Calculated properties

Within r2SCAN, In$_3$Gd (space group Pm-3m) (remark: in its own antiferromagnetic order) is found to have a net moment of 0.00 μB/atom.
OsSb2 (space group Pnnm) was studied in r2SCAN0, where its lattice constant a equals 5.918 Å, its lattice constant b equals 6.672 Å and its lattice constant c equals 3.206 Å. In the lab, it shows a = 5.941, b = 6.687, c = 3.211 Å (diffraction, on the paper's own axes).
Within revTPSS, AsSeI (space group P2$_1$/c) is found to have a computed band gap of 1.29 eV.
CsCl-type AuEr was studied in PBE, where its lattice constant a equals 3.568 Å. In the lab, it shows a = 3.527 Å (diffraction).
Pd3P2S8 (space group P-3m1) was studied in revPBE+D3, where its lattice constant a equals 6.646 Å and its lattice constant c equals 7.221 Å. Measurements on Pd3P2S8 (P-3m1) find a = 6.836, c = 7.239 Å (diffraction).
Within r2SCAN+rVV10, AlBr3 (space group P21/c) is found to have an energy of formation of -1.22 eV/atom. Experimentally, AlBr3 (P21/c) has a formation enthalpy of -125.8 kcal/mol (298 K).
Within RPA, Mo$_5$Ge$_3$ (space group P6$_3$/mcm) (on the r2SCAN structure) is found to have a cohesive energy of 5.47 eV per atom.
MgGa2S4 (space group C2/c) was studied in r2SCANh, where its electronic permittivity equals 4.97.
YbTe (space group Fm-3m) was studied in BEEF-vdW, where its TO phonon at Γ equals 98.2 cm⁻¹. Experimentally, YbTe (Fm-3m) has a zone-centre TO phonon of 98 cm⁻¹ (IR).
Ti$_3$GeC$_2$ (space group P6$_3$/mmc) was studied in AM05, where its isotropic shear modulus equals 141 GPa, its isotropic Young's modulus equals 339 GPa, its isotropic Poisson's ratio equals 0.204, its elastic constant C11 equals 380 GPa, its elastic constant C12 equals 97.8 GPa and its elastic constant C13 equals 102 GPa. As measured, it has a shear modulus of 141 GPa (speed of sound), a Young's modulus of 347 GPa (polycrystal, 298 K, resonant ultrasound spectroscopy) and a Poisson's ratio of 0.19.
Pb5S2I6 (space group C2/m) (on the r2SCAN+rVV10 structure) was studied in HISS, where its computed band gap equals 2.68 eV. Experiment gives it an optical gap of 2.0 eV (approximate value, reflection spectra).
Within revPBE, olivine-type Al$_2$BeO$_4$ is found to have an energy of formation of -2.76 eV/atom. Measurements on it find a formation enthalpy of -2300.8 kJ/mol, or -3.4066 eV/atom (chrysoberyl, 298 K).